First-principles data

## lanthanum gallium antimonide (LaGa2Sb) in P4/mmm
HSE12s results
calculated electronic band gap: 0.00 eV

## orthorhombic silicon disulfide
HSE06+D3 results
calculated electronic band gap: 4.04 eV

## TeCl in C2/m
DD-PBE0+SOC results
calculated electronic band gap: 1.42 eV

## potassium lithium cadmium telluride (KLiCdTe2) in P3m1
LAK results
calculated electronic band gap: 1.58 eV

## YCuIn intermetallic in C2/m
HSE06 results
calculated electronic band gap: 0.00 eV

## cesium palladium bromide (CsPdBr3) in C2/m, (100) in-plane biaxial strain of +3%
MVS results
calculated electronic band gap: 1.35 eV

## hafnium silicide (Hf3Si5) in P-62m
vdW-DF-C09 results
calculated electronic band gap: 0.00 eV

## barium trisulfide in Aea2
DD-RSH-CAM results
calculated electronic band gap: 2.92 eV
experiment: BaS3 (P-421m): band gap 2.51 eV (nanostructure, diffuse reflectance)

## TaCu3Se3Te in R3m
AM05+U results
calculated electronic band gap: 1.57 eV

## SnSi2 in I-4m2, +2% biaxial strain in the (001) plane
HSE06 results
calculated electronic band gap: 0.71 eV

## magnesium cadmium zinc telluride (MgCd2Zn5Te8) in P3m1
HSE06 results
calculated electronic band gap: 1.89 eV

## LaNiSn2Ge in I4mm
HISS results
calculated electronic band gap: 0.00 eV

## ScAlN2 in R3m, at 12 GPa
PBEsol results
calculated electronic band gap: 2.98 eV

## HgAg2GeSe2Te2 in Fmm2, at the lattice parameters of Ag2HgSnSe2Te2
HSE06 results
calculated electronic band gap: 0.21 eV

## YNbO4 in I41/amd
HSE06 results
calculated electronic band gap: 5.65 eV
experiment: YNbO4 (C2/c): band gap 4.4 eV (transmittance)

## iron copper nitride (FeCuN) in P4/nmm, pressure: 8 GPa
PBEsol+DMFT results
calculated electronic band gap: 0.00 eV

## LaPd2Pt2Ag intermetallic in Imm2, at the lattice parameters of SrPd2Pt2Ag
PBEsol+U+SOC results
calculated electronic band gap: 0.00 eV

## RbMgTlF4 in I4mm
PBEsol results
calculated electronic band gap: 4.12 eV

## tetragonal GeP in I4mm
HISS results
calculated electronic band gap: 0.00 eV
experiment: GeP (C2/m): band gap 0.9 eV

## Zn2BeSTeSe in C2
GLLB-SC results
calculated electronic band gap: 2.72 eV

## sodium lithium cadmium oxide (NaLiCdO2) in C2/m, (001) in-plane biaxial strain of +1.5%
HSEsol results
calculated electronic band gap: 2.41 eV

## delafossite CoPdO2 in R-3m, +1% axial strain in the [0001] direction
r²SCAN results
calculated electronic band gap: 0.00 eV
experiment: unstrained CoPdO2 (delafossite, R-3m): band gap 0 eV (metallic, no gap)

## Cs3RbS2 in P-4m2, at 0.5 GPa
PBEsol results
calculated electronic band gap: 1.98 eV

## Bi3S3O2 in I4/mmm, -1.5% axial strain in the [100] direction
HISS results
calculated electronic band gap: 0.91 eV